First-principles data

MgCdZnO3 (space group #36) by PBE => volume 13.6 Å³ per atom
NaBiS2 (space group #43) by PET-MAD-S 1.6+D3(BJ) (machine-learned potential) => volume 23.1 Å³ per atom
BiP6 (space group #2) by rev-vdW-DF2 => volume 20.3 Å³ per atom
SnO2 (space group #154) by r2SCAN => volume 16.7 Å³ per atom [measured: SnO2 (P42/mnm): volume = 11.91 Å³/atom (diffraction)]
wolframite-type ScTaO4 by MACE-MPA-0 (machine-learned potential) => volume 12.0 Å³ per atom
NaI (space group #225) by PBEsol => volume 32.8 Å³ per atom [measured: volume = 33.90 Å³/atom (diffraction)]
NbMoW2Se8 (space group #25) by LDA => volume 19.9 Å³ per atom
Sn4S5TeSe2 (space group Cm) by PET-OMat-S (machine-learned potential) => volume 26.5 Å³ per atom
GeSiO4 (space group #65) by r2SCAN => volume 8.5 Å³ per atom
GeSe2 (space group #152) by PBEsol => volume 26.1 Å³ per atom
Sn2GeSe6 (space group #162) by r2SCAN+rVV10 => volume 25.3 Å³ per atom
BaLaCuBO5 (space group #100) by r2SCAN => volume 13.1 Å³ per atom [measured: volume = 12.96 Å³/atom (diffraction)]
NaH (space group Fm-3m) by PBE => volume 14.1 Å³ per atom [measured: volume = 14.53 Å³/atom (diffraction)]
perovskite BaHfS3 by PET-OMAD-S (machine-learned potential) => volume 23.9 Å³ per atom
In2AlBSb4 (space group #25) by LDA => volume 27.4 Å³ per atom
Mg5ZnCdSe7 (space group Imm2) by r2SCAN => volume 20.6 Å³ per atom
AlAs by MACE-MPA-0 (machine-learned potential) => volume 23.4 Å³ per atom [measured: volume = 22.67 Å³/atom (diffraction)]
GaAl5 (space group #12) by PBEsol => volume 16.4 Å³ per atom
α-quartz GeO2 (space group P3221) by rigid-ion Morse (force field) => volume 16.6 Å³ per atom [measured: volume = 13.53 Å³/atom (diffraction)]
K2TlBi3S6 (space group C2/m) by PBEsol (remark: doubtful: it relaxed to a cell whose proportions differ from the given one's by over 8%) => volume 26.4 Å³ per atom
YNi2B2C (space group #139) by PBEsol => volume 10.5 Å³ per atom
AlB5P5N (space group #157) by PBE => volume 11.8 Å³ per atom
Sc3InN4 (space group #221) by PBEsol => volume 11.5 Å³ per atom
LaFe2AsN (space group Cmcm) by PET-OMat-S (machine-learned potential) => volume 14.7 Å³ per atom
HfTi2SiO8 (space group #6) by PBEsol => volume 10.2 Å³ per atom
cubic PbTiO3 (space group #221) by PBEsol => volume 12.1 Å³ per atom [measured: PbTiO3 (P4mm): volume = 12.66 Å³/atom (90 K, diffraction)]
BaSrTi2O6 (space group #44) by rigid-ion Morse (force field) (remark: doubtful) => volume 12.5 Å³ per atom
GeSi3 (space group #115) by PBEsol => volume 20.8 Å³ per atom
GaAl5As3P3 (space group Pmm2) by PBE => volume 22.2 Å³ per atom
HgZnSeTe (space group #160) by LDA => volume 27.4 Å³ per atom
Ag (space group Fm-3m) by PBEsol => volume 16.6 Å³ per atom [measured: volume = 16.87 Å³/atom (diffraction)]
HfZrS4 (space group #10) by PBE+D3(BJ) => volume 21.7 Å³ per atom